First-principles data

Fe9 Hf1 Nb2 in R-3m / r²SCAN / volume 13.5 Å³/atom
Fe1 Ga3 Hf4 in Pmm2 / r²SCAN / volume 18.1 Å³/atom
P1 S2 Sb1 Y4 in P2/m / r²SCAN / volume 23.8 Å³/atom
Sb1 Sn4 Sr3 in I4/mcm / r²SCAN / volume 32.2 Å³/atom
Ba4 F10 Sr1 in I4/m / r²SCAN / volume 19.1 Å³/atom
Ga1 Mg2 Zr1 in P4/mmm / r²SCAN / volume 19.4 Å³/atom
Ag1 Al1 Pd4 in P4/mmm / r²SCAN / volume 15.0 Å³/atom
Cu2 Sc3 Y2 in C2/m / r²SCAN / volume 22.9 Å³/atom
Ag6 Cl12 Nb1 in R-3 / r2SCAN+rVV10 / volume 23.4 Å³/atom
Er6 Zn23 in Fm-3m / r²SCAN / volume 16.7 Å³/atom [experimental value: volume = 17.37 Å³/atom (diffraction)]
Cl6 In1 Na2 Np1 in R3 / r2SCAN+rVV10 / volume 28.2 Å³/atom
Co1 Ga1 Ru1 Si1 in F-43m / r²SCAN / volume 12.0 Å³/atom
As1 Sb3 in R-3m / r2SCAN+rVV10 / volume 26.5 Å³/atom
In1 Zr5 in Cmmm / r²SCAN / volume 22.8 Å³/atom
Ca1 I1 Sb1 Yb1 in R3m / r2SCAN+rVV10 / volume 33.0 Å³/atom
I1 N2 Nd1 Pu1 in P21/m / r²SCAN / volume 23.9 Å³/atom